Calculated properties

Formula	Space group	Method	Result	measured
CoC₆H₂O₄N₂·4H₂O	P1̄	HSE	computed minimum vertical gap between the valence and conduction bands 3.13 eV	-
MnGeO₃ perovskite	-	HSE	computed minimum vertical gap between the valence and conduction bands 3.04 eV	-
P	P63/mmc	HSE	computed minimum vertical gap between the valence and conduction bands 2.48 eV	P (black phosphorus, Cmce): band gap 0.3 eV (direct)
SnGaCuS₄	I4̄	HSE	computed minimum vertical gap between the valence and conduction bands 2.09 eV	-
TiNi₄GeO₈	F4̄3m	r2SCANh	computed minimum vertical gap between the valence and conduction bands 3.86 eV; density 5.70 g/cm³; E_compound − E_competing phases 1 meV/atom	-
RhNiLa₂O₆	P2₁/c	r2SCAN+U	computed minimum vertical gap between the valence and conduction bands 0.29 eV	-
monoclinic Al₂SrO₄	-	HSE	computed minimum vertical gap between the valence and conduction bands 6.04 eV; computed energy gap including spin-orbit interaction 5.95 eV	band gap 6.5 eV, optical gap 6.5 eV (onset of fundamental absorption in VUV spectra)
InScS₃	Cmc2₁	HSE06+D3	computed minimum vertical gap between the valence and conduction bands 2.75 eV; density 3.80 g/cm³; E_compound − E_competing phases 50 meV/atom	-
AgCu2F6	C2/m	r2SCAN+U	computed minimum vertical gap between the valence and conduction bands 1.11 eV	-
Ge2SeS	Pmc21	HSE	computed minimum vertical gap between the valence and conduction bands 1.70 eV; computed energy gap including spin-orbit interaction 1.37 eV	Ge2SeS (alloy, Pnma): smallest direct gap 1.38 eV (polarised absorption and photoreflectance), band gap 1.38 eV (polarised absorption and photoreflectance)
Bi2Pt2O7	Fd-3m	HSE	computed minimum vertical gap between the valence and conduction bands 2.24 eV	-
InAuZr	F4̄3m	HSE	computed minimum vertical gap between the valence and conduction bands 0.88 eV; computed energy gap including spin-orbit interaction 0.58 eV	-
MoZnN₂	P6₃mc	r2SCANh	computed minimum vertical gap between the valence and conduction bands 2.04 eV; computed energy gap including spin-orbit interaction 0.54 eV; density 7.55 g/cm³; E_compound − E_competing phases 6 meV/atom	-
Co₃O₂F₄	P2₁/c	r2SCAN+U	computed minimum vertical gap between the valence and conduction bands 1.45 eV	-
ABW-type AlRbSiO₄	-	HSE	computed minimum vertical gap between the valence and conduction bands 6.25 eV; computed energy gap including spin-orbit interaction 6.25 eV	-
Na₄OBr₂	I4/mmm	HSE	computed minimum vertical gap between the valence and conduction bands 3.46 eV	-